First-principles data

compound; symmetry; case; functional; remark; ω_max(Γ) [cm^-1]; experiment
rhombohedral Pb2Zn3Se3Te2; R3m, no. 160; at the lattice parameters of Cd2Zn3Se3Te2; PBEsol; without LO-TO splitting; 249; -
cubic zirconium manganese oxide Zr3MnO; Pm-3m, no. 221; -3% [110] uniaxial strain, lateral dimensions fixed; PBEsol; without LO-TO splitting; 606; -
orthorhombic barium strontium gallium germanide BaSrGaGe; Amm2, no. 38; -; PET-OMat-S (machine-learned potential); without LO-TO splitting; 168; -
hexagonal BiSF; P6_3mc, no. 186; -; r2SCAN; without LO-TO splitting; 280; -
rhombohedral SrAlB2O6; R-3, no. 148; -; HSE06; without LO-TO splitting; 1282; -
Li2Al; Cmmm; -; PET-OMAD-S (machine-learned potential); without LO-TO splitting; 385; -
orthorhombic calcium platinum lead oxide CaPtPb2O6; Cmmm, no. 65; -; r2SCAN; without LO-TO splitting; 611; -
In4P2BiSb; P3m1; -; LDA; without LO-TO splitting; 314; -
trigonal PbVAsO6; P312, no. 149; -; r2SCAN; without LO-TO splitting; 725; -
orthorhombic Ta5Pd intermetallic; Cmmm, no. 65; -; r2SCAN; without LO-TO splitting; 182; -
orthorhombic MgCd2S2Se; Imm2, no. 44; -; PBEsol; without LO-TO splitting; 331; -
hexagonal lanthanum aluminum silicide LaAlSi; P-6m2, no. 187; at the lattice parameters of LaAlGe; LDA; without LO-TO splitting; 405; unstrained LaAlSi (body-centered tetragonal, LaPtGe-type, I41md): highest zone-centre phonon = 422 cm⁻¹ (single crystal, 300 K, polarized Raman spectroscopy)